With LDA, we obtain for Zr3SSe3Te2 (P3m1) an electronic DOS in a window of about ±0.2 eV centered on the Fermi energy of 0.249 states/eV per atom.
Calculations on HfMoS2Te2 (P-6m2) with optPBE-vdW yield an electronic DOS in a window of about ±0.2 eV centered on the Fermi energy of 0.604 states/eV per atom.
With SOGGA, we obtain for Mn4TiTaB2 (Amm2) (ε = +2.4% along [100], all other strain components zero) an electronic DOS in a window of about ±0.2 eV centered on the Fermi energy of 0.870 states/eV per atom, a spin polarization near E_F of -15.86 % and a highest spin magnetic moment among all atomic sites of 0.348 Bohr magnetons.
Calculations on RuCo3Ni3 (R3m) with mTASK (remark: doubtful: the average over energy may be far from the value at the Fermi level itself, and can even change the other way) yield an electronic DOS in a window of about ±0.2 eV centered on the Fermi energy of 1.049 states/eV per atom.
Calculations on AuSnBi (C2) with PBEsol yield an electronic DOS in a window of about ±0.2 eV centered on the Fermi energy of 0.443 states/eV per atom.
Calculations on Ti2C (P-3m1) with r2SCAN+D3(BJ)-ATM yield an electronic DOS in a window of about ±0.2 eV centered on the Fermi energy of 0.693 states/eV per atom and a mean magnitude of the group velocity on the Fermi surface of 2.746 10⁵ m/s.
Calculations on Mo5Nb (P-3m1) with LDA (VWN) yield an electronic DOS in a window of about ±0.2 eV centered on the Fermi energy of 0.531 states/eV per atom.
Calculations on Ga2SSe2 (R3m) with r2SCAN+rVV10 yield an electronic DOS in a window of about ±0.2 eV centered on the Fermi energy of 0.166 states/eV per atom.
With WC, we obtain for SnFe5 (Cmmm) (in the Fe5Ge lattice) an electronic DOS in a window of about ±0.2 eV centered on the Fermi energy of 1.016 states/eV per atom, a spin polarization near E_F of -25.45 % and a highest spin magnetic moment among all atomic sites of 2.367 Bohr magnetons.
With r2SCAN+D3(BJ), we obtain for CrO2 (R3m) (on the lattice of MoO2) an electronic DOS in a window of about ±0.2 eV centered on the Fermi energy of 0.322 states/eV per atom, a mean magnitude of the group velocity on the Fermi surface of 2.312 10⁵ m/s, a second-order elastic constant C33 of 19.45 GPa and a Poisson's ratio from the Hill-averaged bulk and shear moduli of 0.106.
With PBEsol, we obtain for AlSbSe4 (C2/m) an electronic DOS in a window of about ±0.2 eV centered on the Fermi energy of 0.414 states/eV per atom.
Calculations on CuRhMg2O6 (R3) (uniaxially strained by +2% along [11-20]) with r2SCAN (remark: doubtful: the average over energy may be far from the value at the Fermi level itself, and can even change the other way) yield an electronic DOS in a window of about ±0.2 eV centered on the Fermi energy of 0.561 states/eV per atom.
Calculations on CuUP2 (I4/mmm) ((001) biaxial strain, ε = +4.5%) with AM05 yield an electronic DOS in a window of about ±0.2 eV centered on the Fermi energy of 1.520 states/eV per atom, a spin polarization near E_F of 64.60 % and a highest spin magnetic moment among all atomic sites of 1.306 Bohr magnetons.
Calculations on Ir6Ru2Cr (C2/m) with r2SCAN+rVV10 yield an electronic DOS in a window of about ±0.2 eV centered on the Fermi energy of 0.862 states/eV per atom.
With PBEsol, we obtain for SnAgMn2Te4 (I-42m) an electronic DOS in a window of about ±0.2 eV centered on the Fermi energy of 0.476 states/eV per atom and a highest spin magnetic moment among all atomic sites of 3.880 Bohr magnetons.
With PBEsol, we obtain for Sc4PSe3 (I4/mmm) an electronic DOS in a window of about ±0.2 eV centered on the Fermi energy of 0.429 states/eV per atom, a G_H of 52.61 GPa, a Hill Young's modulus E_H of 132.7 GPa, a second-order elastic constant C11 of 227.8 GPa, a second-order elastic constant C12 of 31.30 GPa and a second-order elastic constant C13 of 31.61 GPa.
Calculations on hexagonal WC (P-6m2) (+1.5% biaxial strain in the (11-20) plane, other dimensions held) with HSE06 yield an electronic DOS in a window of about ±0.2 eV centered on the Fermi energy of 0.083 states/eV per atom, a strain energy of 15.31 meV per atom and a half-trace of the in-plane stress tensor (compression negative) of 15.45 GPa.
Calculations on Au3Co3Fe (Cm) (uniaxially strained by +3% along [100]) with PBEsol yield an electronic DOS in a window of about ±0.2 eV centered on the Fermi energy of 0.852 states/eV per atom, a spin polarization near E_F of -61.46 %, a highest spin magnetic moment among all atomic sites of 2.750 Bohr magnetons, a strain energy of 3.279 meV per atom and a uniaxial stress σ (positive in tension) of 2.737 GPa.
Calculations on L12 Pd3Y with PBEsol yield an electronic DOS in a window of about ±0.2 eV centered on the Fermi energy of 0.546 states/eV per atom, a mean magnitude of the group velocity on the Fermi surface of 4.195 10⁵ m/s, a G_H of 63.51 GPa, a Hill Young's modulus E_H of 166.6 GPa, a second-order elastic constant C11 of 206.7 GPa and a second-order elastic constant C12 of 117.3 GPa.
With HSE12s, we obtain for In2Sr6O (Fm-3m) (uniaxially strained by -0.5% along [111]) an electronic DOS in a window of about ±0.2 eV centered on the Fermi energy of 1.044 states/eV per atom, a strain energy of 0.140 meV per atom and a uniaxial stress σ (positive in tension) of -0.269 GPa.
Calculations on AsSb (P63/mmc) with r2SCAN+D3(BJ) yield an electronic DOS in a window of about ±0.2 eV centered on the Fermi energy of 0.436 states/eV per atom, a mean magnitude of the group velocity on the Fermi surface of 9.779 10⁵ m/s and a relative total energy (C2/m phase taken as zero) of 148.2 meV per atom.
With LDA, we obtain for NiRu2Nb (P4/mmm) ((100) plane strained biaxially by -3.6%, remaining dimensions unchanged) an electronic DOS in a window of about ±0.2 eV centered on the Fermi energy of 0.785 states/eV per atom and a mean magnitude of the group velocity on the Fermi surface of 4.526 10⁵ m/s.
With PBEsol, we obtain for Al2RhNi (Imm2) an electronic DOS in a window of about ±0.2 eV centered on the Fermi energy of 0.548 states/eV per atom and a mean magnitude of the group velocity on the Fermi surface of 4.375 10⁵ m/s.
Calculations on ScCaSeS (R3m) (in the CaYSeS lattice) with LDA yield an electronic DOS in a window of about ±0.2 eV centered on the Fermi energy of 0.490 states/eV per atom and a mean magnitude of the group velocity on the Fermi surface of 4.317 10⁵ m/s.
Calculations on CdPbS2 (P4/mmm) with r2SCAN yield an electronic DOS in a window of about ±0.2 eV centered on the Fermi energy of 0.101 states/eV per atom.
Calculations on InPd3Ag3Sb (Imm2) ((010) biaxial strain, ε = +1.2%) with r2SCAN+SOC yield an electronic DOS in a window of about ±0.2 eV centered on the Fermi energy of 0.357 states/eV per atom.
With HSE06, we obtain for Cu4CdS5 (I-4) an electronic DOS in a window of about ±0.2 eV centered on the Fermi energy of 0.501 states/eV per atom.
Calculations on double perovskite WCoBa2O6 with PBEsol yield an electronic DOS in a window of about ±0.2 eV centered on the Fermi energy of 0.465 states/eV per atom, a spin polarization near E_F of -99.92 % and a highest spin magnetic moment among all atomic sites of 2.587 Bohr magnetons. When it is measured, the ordered moment is 2 μB (for Co, at 2 K, by neutron diffraction, on a powder).
Calculations on Al5NiPtRu3 (P4mm) with optPBE-vdW yield an electronic DOS in a window of about ±0.2 eV centered on the Fermi energy of 0.408 states/eV per atom.
With r2SCAN, we obtain for Ba2Cu3Se2Te2 (I4/mmm) an electronic DOS in a window of about ±0.2 eV centered on the Fermi energy of 0.137 states/eV per atom.
Calculations on cubic Laves phase Rh2Eu with r2SCAN yield an electronic DOS in a window of about ±0.2 eV centered on the Fermi energy of 2.271 states/eV per atom, a spin polarization near E_F of 78.00 % and a highest spin magnetic moment among all atomic sites of 6.426 Bohr magnetons.
With rev-vdW-DF2, we obtain for TaPtF6 (C2/m) ((100) biaxial strain, ε = -1.2%) an electronic DOS in a window of about ±0.2 eV centered on the Fermi energy of 0.499 states/eV per atom, a strain energy of 0.628 meV per atom and a half-trace of the in-plane stress tensor (compression negative) of -0.428 GPa.